Simulation summary

Mn3ZnCN (space group P-3m1) by r²SCAN => bulk modulus B0 141 GPa
Ba2Sc2Sn2O (space group I4/mmm) by r²SCAN => bulk modulus B0 41 GPa
Pt3GaO8 (space group R-3m) by r2SCAN+rVV10 => bulk modulus B0 87 GPa
Mo4InAlC2 (space group P-6m2) by r²SCAN => bulk modulus B0 194 GPa
Mn2InC (space group P6_3/mmc) by r²SCAN => bulk modulus B0 136 GPa
Sn4OS3 (space group Pmn2_1) by r2SCAN+rVV10 => bulk modulus B0 25 GPa
Y2IrSn (space group P2_1/m) by r²SCAN => bulk modulus B0 79 GPa
Sc3Cu2 (space group P4/mmm) by r²SCAN => bulk modulus B0 82 GPa
SmPtGa (space group Pnma) by r²SCAN => bulk modulus B0 116 GPa
La2Rh6P (space group Fm-3m) by r²SCAN => bulk modulus B0 158 GPa
Zr3AlC (space group Cmcm) by r²SCAN => bulk modulus B0 134 GPa
Rh5Pd (space group P4/mmm) by r²SCAN => bulk modulus B0 262 GPa
ScMgAuZn (space group F-43m) by r²SCAN => bulk modulus B0 90 GPa
Bi3TeS2 (space group P-3m1) by r2SCAN+rVV10 => bulk modulus B0 33 GPa
3R-silver chromite by r2SCAN+U => bulk modulus B0 162 GPa
La2RhSn4 (space group Amm2) by r²SCAN => bulk modulus B0 67 GPa
LaCu2AlSi (space group P4/nmm) by r²SCAN => bulk modulus B0 102 GPa
Ni5ZnAl4 (space group P4/mmm) by r²SCAN => bulk modulus B0 176 GPa
Lu2CI2 (space group P-3m1) by r2SCAN+rVV10 => bulk modulus B0 42 GPa
Fe2Ir3 (space group R-3m) by r²SCAN => bulk modulus B0 275 GPa
C8H10N4O5 (space group P-1) by r2SCAN+rVV10 => bulk modulus B0 20 GPa
Ti7NbN8 (space group Fm-3m) by r²SCAN => bulk modulus B0 301 GPa
Mg8Au2In3 (space group Cmmm) by r²SCAN => bulk modulus B0 49 GPa
KScF4 (potassium tetrafluoroscandate) (space group C2/m) by r²SCAN => bulk modulus B0 38 GPa
SrN2 (strontium diazenide) (space group C2/c) by r²SCAN => bulk modulus B0 67 GPa [expt.: SrN2 (I4/mmm): bulk modulus 78 GPa (298 K, synchrotron powder XRD in a diamond-anvil cell)]
LaYRhGa (space group Amm2) by r²SCAN => bulk modulus B0 73 GPa
Sr2Rh2Ga (space group C2/c) by r²SCAN => bulk modulus B0 68 GPa
CoPt3Ge4 (space group Pm) by r²SCAN => bulk modulus B0 153 GPa
ScCu2Al3 (space group P6/mmm) by r²SCAN => bulk modulus B0 112 GPa
β-SeO2 (space group Pmc21) by r2SCAN+rVV10 => bulk modulus B0 31 GPa
Ba(O2)F3 (space group P-1) by r2SCAN+rVV10 => bulk modulus B0 18 GPa
LaRh2Ge2 (space group I4/mmm) by r²SCAN => bulk modulus B0 125 GPa